DFT results

- matlockite-type bismuth oxide bromide, -1.5% (001) biaxial strain: MN15 calculated min. direct gap 5.122 eV, median optical excitation energy 8.329 eV [expt.: unstrained BiOBr (P4/nmm): smallest direct gap 3.0 eV (293 K, optical absorption)]
- trigonal Cd₂Mg₆S₅Te₃ (P3m1, trigonal), +1% (0001) biaxial strain: B3LYP calculated min. direct gap 1.800 eV
- tetragonal Ga₄C₂SSe (I4̄, tetragonal): HSE calculated min. direct gap 2.248 eV, hole effective mass (harmonic mean over directions) 0.315 m0
- monoclinic HgZn₄SeTe₄ (Cm, monoclinic), at 3 GPa: CAM-B3LYP calculated min. direct gap 4.385 eV
- monoclinic RbSeO₂F (P2₁/m, monoclinic), +1.6% (001) biaxial strain: WC calculated min. direct gap 3.787 eV
- brookite (titanium dioxide), ε = +1.5% along [100], all other strain components zero: B3PW91 calculated min. direct gap 4.022 eV [expt.: unstrained TiO2 (brookite, Pbca): band gap 3.2 eV (approximate)]
- rhombohedral KYCl₂Br₂ (R3m, rhombohedral): r²SCAN calculated min. direct gap 4.607 eV
- PtSiS (Pca21): HSE calculated min. direct gap 2.430 eV, hole effective mass (harmonic mean over directions) 0.370 m0
- triclinic C₁₀H₈Cl₂F₂N₂Pt (P1̄, triclinic), at 0.5 GPa: TASK calculated min. direct gap 2.866 eV
- C18H12N2O2 (C2): HSE06+D3(BJ) calculated min. direct gap 3.787 eV
- triclinic C₆Al₂Cl₁₀N₂S₄ (P1̄, triclinic), at 1.5 GPa: HSE06+D3 calculated min. direct gap 1.520 eV
- monoclinic Ba₂Sb₂O₇ (C2/m, monoclinic), lattice fixed to that of Ba₂As₂O₇: HSE calculated min. direct gap 4.382 eV
- rhombohedral MgGa₂HfO₆ (R3, rhombohedral), ε = +3% along [0001], all other strain components zero: GGA-PBEsol calculated min. direct gap 3.304 eV
- Al2Ga2S5Se (C2): GGA-PBEsol calculated min. direct gap 1.317 eV
- hexagonal MgSnSeTe (P6₃mc, hexagonal), lattice fixed to that of CdSnSeTe: r²SCAN+rVV10 calculated min. direct gap 1.490 eV
- trigonal GaGeS₃ (P3̄1m, trigonal): HSE06+D3(BJ) calculated min. direct gap 2.760 eV
- monoclinic CsZn₂I₅ (C2, monoclinic): GAM calculated min. direct gap 2.831 eV
- rock salt yttrium nitride (Fm3̄m, cubic), +1.6% (110) biaxial strain: HSE calculated min. direct gap 1.535 eV, E(ε) − E(0) 8.656 meV atom⁻¹, average in-plane stress (tensile positive) 5.987 GPa [expt.: unstrained YN (Fm-3m): smallest direct gap 1.45 eV (powder, optical absorption edge)]
- monoclinic Ga₆PAs₅ (C2, monoclinic), +3% uniaxial strain parallel to [100]: DD-RSH-CAM calculated min. direct gap 1.325 eV
- rhombohedral CdSiF₆ (R3̄, rhombohedral): DD-r²SCANH calculated min. direct gap 11.28 eV
- monoclinic AgGa₂S₃Br (Cm, monoclinic), lattice fixed to that of AgGa₂S₃I: DFT-LDA calculated min. direct gap 1.071 eV
- cubic La₂Zr₂S₇ (Fd3̄m, cubic): HSE calculated min. direct gap 2.311 eV
- monoclinic C₂H₆Zn (P2₁/c, monoclinic): rVV10 calculated min. direct gap 4.232 eV
- orthorhombic molybdenum trisulfide (Pbcn, orthorhombic): HSE calculated min. direct gap 1.719 eV